Calculated properties

- hcp Hf (P63/mmc): DFT (PBE) (remark: without LO-TO splitting) top optical phonon 97 cm-1
- K2AuF4 (C2/m), initial space group P2/c: DFT (PBE) density 4.504 g/cm³, mean distance to the nearest neighbour 2.360 Å, lattice constant a 12.39 Å, lattice constant b 3.639 Å, β of the conventional cell 120.5 °
- ZrTiSn2S8 (P2/m): PBE+D3(BJ) density of states within about 0.4 eV of the Fermi level 0.149 states/eV per atom
- Nb3Te4 (P63/m), uniaxially strained by -3% along [1-100]: WC density of states within about 0.4 eV of the Fermi level 0.452 states/eV per atom
- As2O2BrI (P4mm): DFT-LDA (remark: doubtful: the gap is so narrow that the bands may be inverted) mean electron mass 0.24 m_e
- Gd3NdCu2Si6 (P6/mmm): PBE+U volume 19.6 Å³/atom
- Ta2PbS6 (C2/m): PBE+D3(BJ) energy of formation -0.87 eV/atom
- RuIrSi4 (P4/mmm): DFT (PBEsol) density of states within about 0.2 eV of the Fermi level 0.564 states/eV per atom
- bcc Co: optB86b-vdW volume 10.7 Å³/atom; vs measured: Co (Fm-3m): volume = 11.13 Å³/atom (291 K, diffraction)
- La2CoO4 (I4/mmm), (001) plane strained biaxially by +1%: DFT (PBEsol) lattice constant a 3.805 Å, lattice constant c 12.56 Å, density 7.320 g/cm³, mean distance to the nearest neighbour 2.119 Å, shortest distance from Co to its first shell of neighbours 1.902 Å, longest distance from Co to its first shell of neighbours 1.902 Å
- PdAl (R-3m), lattice parameters set to AuAl values: DFT (PBEsol) elastic constant C13 62.26 GPa, elastic constant C33 209.6 GPa, elastic constant C44 37.83 GPa, Poisson's ratio (Hill average) 0.333, longitudinal speed of sound in a polycrystal 4.126 km/s, transverse speed of sound in a polycrystal 2.065 km/s
- MgGeTe3 (Pm), +2.4% biaxial strain parallel to (001), zero out-of-plane strain: PBE0 calculated smallest direct gap 1.648 eV